{"compound": "orthorhombic Ti2HfCN2", "space_group": "Imm2, no. 44", "system": "+1% strain applied along the [100] axis", "method": "DFT-PBEsol", "longest distance from Ti to its first shell of neighbours [Å]": 2.218, "mean transverse strain [%]": -0.225}
{"compound": "trigonal Na2PdC2", "space_group": "P-3m1, no. 164", "system": "5 GPa", "method": "HSE06@PBE", "calculated band gap [eV]": 1.38, "measured": "Na2PdC2 (P-3m1) at ambient pressure: smallest direct gap = 2.09 eV (powder, diffuse reflectance)"}
{"compound": "rhombohedral Ga3Al4As7", "space_group": "R3m, no. 160", "system": "ordering with R3m symmetry, 29% of pairs unlike", "method": "WC", "remark": "doubtful: it includes the strain energy of another functional's geometry", "formation energy [eV/atom]": -0.38}
{"compound": "tetragonal KSrZrNbO6", "space_group": "P4/nmm, no. 129", "system": "+2.25% biaxial strain parallel to (001)", "method": "DFT-r2SCAN", "remark": "doubtful: two programs disagree under PBEsol", "energy relative to the unstrained cell [meV/atom]": 16.21}